Simulation summary

La5NaS8 (I-4, No. 82) was studied in HSE06, where its computed minimum direct band gap equals 2.869 eV.
Within r²SCAN+D3(BJ), La2Hf2O7 (Fd-3m) (on the lattice of Lu2Hf2O7) is found to have a lowest zone-centre optic mode frequency (negative when imaginary) of 70.43 cm-1, a ⟨ε_∞⟩ of 4.418, a directionally averaged long-wavelength refractive index of 2.102 and a birefringence Δn (n_e − n_o) of 0.000.
TaNi2Ge3 (P4/mmm) was studied in LDA, where its average DOS within approximately ±0.4 eV of the Fermi level equals 0.549 states/eV per atom.
Within OFR2, Sr2Sc (I4/mmm, No. 139) is found to have a volume per atom of 40.9 Å3/atom.
Within r²SCAN, ZrTiO4 (zirconium titanate) (C2, No. 5) (-1.5% (001) biaxial strain) (remark: without LO-TO splitting) is found to have a top zone-centre optical mode of 684 cm-1. In experiments on unstrained ZrTiO4 (alloy, Pbcn), the highest zone-centre phonon is 799 cm⁻¹ (Raman spectroscopy).
BiInSe3 (R3m, No. 160) (under 3 GPa) was studied in r²SCAN+D3(BJ), where its unit-cell edge length a equals 3.991 Å, its c equals 27.55 Å, its theoretical density equals 7.348 g/cm³, its average nearest-neighbor distance equals 2.756 Å and its avg. NN distance at the In site (6 neighbors) equals 2.766 Å.
Within LDA, Al2PAs (Pmc21, No. 26) (under 4 GPa) is found to have a computed bandgap energy of 1.53 eV.
Within HSE12s, Co2B (dicobalt boride) (I4/mcm, No. 140) (under 8 GPa) (remark: doubtful: it relaxed to a cell whose proportions differ from the given one's by over 8%) is found to have a volume per atom of 9.2 Å3/atom. Experimentally, Co2B (I4/mcm) at ambient pressure has a volume of 8.85 Å³/atom (diffraction).
Mg2ScPd2 (C2/m, No. 12) (+1.6% [001] uniaxial strain) was studied in PBEsol, where its lowest zone-centre optic mode frequency (negative when imaginary) equals 83.94 cm-1.
Within rSCAN, SrCuSn3 (I4mm, No. 107) is found to have a volume per atom of 26.0 Å3/atom.
Within PBEsol, MgCd2Zn4O7 (Cm, No. 8) (-0.5% (001) biaxial strain) is found to have a ΔE vs. the undeformed cell of 0.393 meV per atom and a mean biaxial stress (tension positive) of -1.223 GPa.
AgCuAl2 (P63mc, No. 186) was studied in LDA (VWN), where its average DOS within approximately ±0.2 eV of the Fermi level equals 0.256 states/eV per atom.
Zr3S3Se2Te (Cm, No. 8) was studied in r²SCAN+D3(BJ), where its enthalpy of formation equals -1.63 eV/atom.
HfMoSi2C4 (P3m1, No. 156) (+1% (0001) biaxial strain) was studied in PBEsol (remark: doubtful: the average over energy may be far from the value at the Fermi level itself, and can even change the other way), where its average DOS within approximately ±0.2 eV of the Fermi level equals 0.342 states/eV per atom.
Si4GeSn3 (Cm) was studied in MS2 (remark: doubtful: it includes the strain energy of another functional's geometry), where its enthalpy of formation equals 0.18 eV/atom.
Within SevenNet-0 (machine-learned potential), Ti2CoP (Amm2) (remark: without LO-TO splitting) is found to have a top zone-centre optical mode of 340 cm-1.
Within r²SCAN, SbTe (I4/mmm, No. 139) is found to have a lowest zone-centre optic mode frequency (negative when imaginary) of 62.47 cm-1.
Within vdW-DF2, orthorhombic copper metagermanate (Pmma, No. 51) (+1% (001) biaxial strain) (remark: not the ground state) is found to have a maximum spin magnetic moment on a single atom of 0.000 Bohr magnetons.
Within PET-OMat-S (machine-learned potential), trigonal AgC2N3 (P3121) (remark: doubtful: it relaxed to a cell whose proportions differ from the given one's by over 8%) is found to have a volume per atom of 18.3 Å3/atom. In experiments on AgC2N3 (Pnma), the volume is 14.53 Å³/atom (diffraction).
D03 Fe3Ge was studied in r²SCAN, where its volume per atom equals 11.9 Å3/atom. In the lab, Fe3Ge (P63/mmc) shows a volume of 12.21 Å³/atom (diffraction).
LaAgMo2O8 (I-4) was studied in r²SCAN, where its lowest zone-centre optic mode frequency (negative when imaginary) equals 75.59 cm-1, its ⟨ε_∞⟩ equals 4.449, its directionally averaged long-wavelength refractive index equals 2.109 and its birefringence Δn (n_e − n_o) equals -0.033.
Sc4SnN2Se (P-6m2, No. 187) was studied in PBEsol, where its average DOS within approximately ±0.2 eV of the Fermi level equals 0.355 states/eV per atom, its Hill-averaged shear modulus G_H equals 88.13 GPa, its Young's modulus E in the Hill approximation equals 214.2 GPa, its elastic stiffness coefficient c11 equals 242.9 GPa, its elastic stiffness coefficient c12 equals 67.27 GPa and its elastic stiffness coefficient c13 equals 65.09 GPa.
Within HSE06, Rb2BaSn2Te4 (C2/m) is found to have a volume per atom of 40.9 Å3/atom.
Within HSEsol, Rb2SrSnS4 (I-42m, No. 121) is found to have a computed bandgap energy of 3.36 eV.
Mg3HgS2Se2 (Pmm2, No. 25) was studied in mBEEF, where its volume per atom equals 25.1 Å3/atom.
Hf2GaC (R-3m, No. 166) (+0.75% [11-20] uniaxial strain) was studied in PBEsol, where its lowest zone-centre optic mode frequency (negative when imaginary) equals 117.2 cm-1.
Within LDA, Sr3AlO (Pm-3m, No. 221) is found to have an enthalpy of formation of -1.43 eV/atom.
LiAg2SbS4 (I-4) (-0.5% uniaxial strain along [110]) was studied in PET-OMat-S (machine-learned potential), where its lowest zone-centre optic mode frequency (negative when imaginary) equals 30.26 cm-1.
Within MACE-MPA-0 (machine-learned potential), HfTaAg (P4/nmm, No. 129) is found to have a Hill-averaged shear modulus G_H of 42.72 GPa, a Young's modulus E in the Hill approximation of 114.9 GPa, an elastic stiffness coefficient c11 of 155.0 GPa, an elastic stiffness coefficient c12 of 114.8 GPa, an elastic stiffness coefficient c13 of 106.3 GPa and an elastic stiffness coefficient c33 of 150.1 GPa.
alpha-BaHfP2O8 (-0.75% [001] uniaxial strain) was studied in HSE06, where its computed bandgap energy equals 6.82 eV.
BeGaAlTe4 (I-4, No. 82) (+1.6% (001) biaxial strain) was studied in PBEsol, where its lowest zone-centre optic mode frequency (negative when imaginary) equals 66.90 cm-1.
Ag2HgGeTeSSe2 (P1) was studied in MACE-MPA-0 (machine-learned potential), where its incompressibility equals 30 GPa.